First-principles data

Calculations on trigonal GaInScN3 (No. 156) (+0.75% biaxial strain in the (0001) plane) with GGA-PBEsol (remark: doubtful) yield an out-of-plane strain ε⊥ for the (0001) orientation of -0.382 %.
Calculations on galena (PbS) (Fm-3m) with WC yield a mean atomic volume of 25.8 A^3/atom. As measured, PbS (Fm-3m) has a volume of 25.86 Å³/atom (120 K, diffraction).